HfB (space group Cmcm) was studied in anisotropic Eliashberg theory in r2SCAN, where its anisotropic Eliashberg Tc (r2SCAN) equals 0.3 K. Measurements on HfB (cubic, Fm-3m) find a superconducting temperature of 3.1 K.
Hf5TiN5 (space group C2/m) was studied in r2SCAN, where its G equals 139 GPa and its E equals 351 GPa.
Within r2SCAN, hexagonal YSF (space group No. 187) is found to have a total magnetic moment per atom of 0.0 μB per atom.
Within PBEsol, monoclinic Ti5O9 (space group No. 12) is found to have a compression modulus of 178 GPa.
Within r2SCAN, tetragonal W2B (space group No. 136) is found to have a ΔEf of 0.2 eV/atom. Experimentally, W2B (tetragonal C16 CuAl2-type, I4/mcm) has a formation enthalpy of -65.3 kJ/mol (298 K).
tetragonal AgIn2SbTe2 (space group No. 119) was studied in r2SCAN+rVV10, where its G equals 16 GPa and its E equals 43 GPa.
Within Boltzmann equation in PET-MAD, on a structure that the potential relaxed and DFT didn't, cubic Bi2Nb3Te5 (space group No. 217) (temperature: 300) is found to have an isotropic average of the lattice thermal conductivity κl at 300 K from MLP-based BTE calculations of 5.76 W m⁻¹ K⁻¹, a phonon thermal conductivity in the direction of highest conductivity at 300 K from Boltzmann transport calculations with an ML potential of 5.76 W m⁻¹ K⁻¹, a smallest eigenvalue of κ_lat (ML potential, phonon BTE, T = 300 K) of 5.76 W m⁻¹ K⁻¹, a κph anisotropy ratio (max/min, 300 K, MLFF + BTE) of 1.00, an isotopically pure mean κL at 300 K (MLIP, BTE) of 5.86 W m⁻¹ K⁻¹ and a MLIP-predicted mean relative line width of the phonon modes at 300 K from the Peierls-Boltzmann equation of 0.66 %.
SbAs2Se6 (space group C2/c) was studied in r2SCAN+rVV10, where its width of the spectral range with hyperbolic behavior equals 0.00 eV, its chroma equals 4, its CIE L* equals 75, its redness (a*) equals -2, its CIELAB b* equals -3 and its minimum plasma energy over polarizations equals 1.40 eV.
trigonal LiIrSe2 (space group No. 164) was studied in r2SCAN+rVV10, where its calculated minimum vertical gap between the valence and conduction bands equals 1.16 eV.
tetragonal K2MgSb (space group No. 129) was studied in r2SCAN, where its ΔEf equals -0.5 eV/atom.
rhombohedral Y2InTe4 (space group No. 166) was studied in vdW-DF3-opt2, where its average volume per atom equals 33 Å3/atom.
cubic CsAlO2 (space group No. 227) was studied in r2SCANh, where its ΔEf equals -2.8 eV/atom.
Si3P4 (space group C2/m) was studied in r2SCAN, where its mass per unit volume equals 2.11 g cm⁻³, its energy above the convex hull of competing phases equals 55 meV per atom and its cohesive energy equals 4.05 eV/atom.
monoclinic Zr6NbN8 (space group No. 8) was studied in r2SCAN, where its average volume per atom equals 12 Å3/atom.
orthorhombic Zn3In2As2Se2S (space group No. 44) (bands: hse06, direction: fastest, kelvin: 300, field: 100, length: 50) was studied in ensemble Monte Carlo (on r2SCAN's valleys corrected by HSE06), where its peak electron drift velocity equals 2.13 10⁷ cm/s, its field required for 90% of maximum electron velocity equals 12 kV/cm, its field strength at which the electron drift velocity vd peaks equals 16 kV/cm, its drop in electron drift velocity from its peak to its value at twice the peak field equals 32 %, its electron v_avg from x = 0 to 50 nm under an applied field of 100 kV/cm equals 4.53 10⁷ cm/s and its MC-simulated electron mobility μn along the applied field equals 2200 cm² V⁻¹ s⁻¹.
Within r2SCAN+rVV10, rhombohedral TlErSe2 (space group No. 166) is found to have a mass per unit volume of 7.88 g cm⁻³ and an energy above the convex hull of competing phases of -54 meV per atom. Experiment gives TlErSe2 (monoclinic) a density of 7.56 g/cm³ (X-ray).
Within r2SCAN, monoclinic Y8Pt8O27 (space group No. 8) is found to have a G of 96 GPa and an E of 248 GPa.
orthorhombic CaMnO3 (space group No. 63) was studied in r2SCAN+U, where its ΔEf equals -2.5 eV/atom. Experimentally, CaMnO3 (Pnma) has a formation enthalpy of -1238 kJ/mol (powder).
tetragonal Ni5PdSb2 (space group No. 119) was studied in r2SCAN, where its total magnetic moment per atom equals 0.0 μB per atom.
Within HSE06, hexagonal Li4Ca(O2)3 (space group No. 188) is found to have a calculated Eg of 4.0 eV.
rhombohedral NaBi2CuTe4 (space group No. 160) (carriers: holes, per-atom: 0.05) was studied in r2SCAN, where its SC transition temperature (r2SCAN, hole-doped, 0.05 h⁺/atom) equals 0.0 K, its Tc (anisotropic, r2SCAN, 0.05 holes/atom) equals 0.0 K, its EPC constant λ at a p-type doping level of 0.05 holes/atom (r2SCAN) equals 0.31 and its logarithmic average phonon frequency ω_log at 0.05 holes per atom in r2SCAN equals 5.6 meV.
Within rev-vdW-DF2, trigonal GaSnSe (space group No. 164) is found to have an average volume per atom of 26 Å3/atom.
Within r2SCAN+U, NiSn(BO3)2 (space group R-3) (remark: the magnetic order is undecided) is found to have a site magnetic moment (max.) of 1.74 Bohr magnetons, a saturation magnetization of 0.25 T and an energy change from FM to the most stable non-FM ordering of 0.0 meV per magnetic atom.
Within r2SCAN+rVV10, tetragonal TiSn2O4 (space group No. 135) is found to have a mass per unit volume of 5.47 g cm⁻³ and a cohesive energy of 5.58 eV/atom.